Hf4NbMoC6 (space group C2/m) by GGA-PBEsol -> mean atomic volume 11.6 Å³/atom
ScTiFe4 (space group F-43m) by GGA-PBEsol (remark: doubtful) -> net spin moment 0.89 μ_B/atom
Ca2TaNbO7 (space group Cm) by DFT-LDA (remark: doubtful: it includes the strain energy of another functional's geometry) -> ΔH_mix relative to Ca2Nb2O7 (C2/m) and Ca2Ta2O7 (C2/m) -0.037 meV per atom
orthorhombic Ti3Sn by r²SCAN -> mass per unit volume 6.108 g/cm^3, nearest-neighbor distance averaged over all atoms 2.877 Å, cell length a 5.974 Å, b lattice parameter 10.06 Å, unit cell dimension c 4.746 Å, average distance from the Sn site to its 12 nearest neighbors 2.939 Å [expt.: a = 5.87, b = 10.37, c = 4.76 Å (93 K, powder X-ray diffraction, on the paper's own axes); Ti3Sn (P63/mmc): density = 6 g/cm³]
Sc2ZnAl3 (space group R-3m) by GGA-PBEsol -> elastic stiffness coefficient c33 191.9 GPa, elastic stiffness coefficient c44 67.21 GPa, ν (Hill average) 0.197, longitudinal sound velocity vl (polycrystalline) 7.020 km/s, shear sound speed (polycrystalline) 4.311 km/s, θD^el 547.7 K
Sr2AuAs (space group R3m) by MACE-MPA-0 (machine-learned potential) -> lowest zone-center optical phonon frequency (negative if imaginary) 47.33 cm⁻¹
Co2NiGe2 (space group R3m), at 12 gigapascals by WC -> mean density of states in a window of roughly ±0.2 eV centred on EF 0.471 states/eV per atom
MgPd3Ag2 (space group P-3m1) by GAM -> mean density of states in a window of roughly ±0.2 eV centred on EF 0.208 states/eV per atom
SiP (space group R-3m), at 4.5 gigapascals by DFT-LDA (remark: without LO-TO splitting) -> highest optical phonon frequency at Γ 573 cm⁻¹ [expt.: SiP (Cmc21) at ambient pressure: highest zone-centre phonon = 554 cm⁻¹ (polarised Raman)]
ZrAgIn2 (space group P4/mmm) by GGA-PBEsol -> mean density of states in a window of roughly ±0.2 eV centred on EF 0.376 states/eV per atom, mean Fermi velocity ⟨vF⟩ 5.856 10⁵ m/s, shear modulus (VRH average) 50.74 GPa, Hill-averaged Young's modulus 130.4 GPa, elastic stiffness coefficient c11 152.5 GPa, elastic stiffness coefficient c12 73.80 GPa
RbNaZnSe2 (space group I-4m2) by GGA-PBEsol (remark: without LO-TO splitting) -> highest optical phonon frequency at Γ 280 cm⁻¹
La2PdZnO6 (space group R-3) by PBEsol+DMFT -> largest local d moment surviving at long times in the paramagnet 0.000 Bohr magnetons, largest instantaneous d-shell magnetic moment 1.107 Bohr magnetons
TiWGe (space group P-62m) by PET-OMAD-S (machine-learned potential) (remark: without LO-TO splitting) -> highest optical phonon frequency at Γ 316 cm⁻¹
BaCa2Zn (space group P4/mmm) by HSE -> calculated band gap 0.00 eV
InPbCrF6 (space group P3) by rVV10 -> lowest zone-center optical phonon frequency (negative if imaginary) 68.15 cm⁻¹
BaSrHgAs2 (space group Cmc21) by GGA-PBEsol -> bulk elastic modulus 42 GPa
anti-CdI2-type Ta2C, +1.6% (11-20) biaxial strain, out-of-plane dimension fixed by GGA-PBEsol (remark: doubtful) -> mean Fermi velocity ⟨vF⟩ 3.906 10⁵ m/s
AgCuAl2S2Te2 (space group C2) by GGA-PBEsol -> average electron effective mass 0.17 m_0
ordered SrPtSi1.5Ge1.5 (space group C2) by SevenNet-l3i5 (machine-learned potential) -> formation energy -0.64 eV atom⁻¹
CaCuPtSi2 (space group I-4m2) by MACE-MPA-0 (machine-learned potential) -> shear modulus (VRH average) 42.97 GPa, Hill-averaged Young's modulus 113.0 GPa, elastic stiffness coefficient c11 169.7 GPa, elastic stiffness coefficient c12 33.93 GPa, elastic stiffness coefficient c13 88.31 GPa, elastic stiffness coefficient c33 176.9 GPa
NiBiTe (space group Pmn21) by HSE -> calculated band gap 0.00 eV
ordered Cd0.5Zn0.5SnO3 (space group R3) by MACE-MPA-0 (machine-learned potential) -> mean atomic volume 12.7 Å³/atom
ordered Rb0.5K0.5AgSe (space group P4mm) by PBEsol+D3(BJ)-ATM -> lowest zone-center optical phonon frequency (negative if imaginary) 45.51 cm⁻¹
CsClF6 (space group R-3m), +1% [11-20] uniaxial strain by SCAN+rVV10 -> E(ε) − E(0) -0.041 meV per atom, stress along the uniaxial loading direction (positive for tension) 0.148 GPa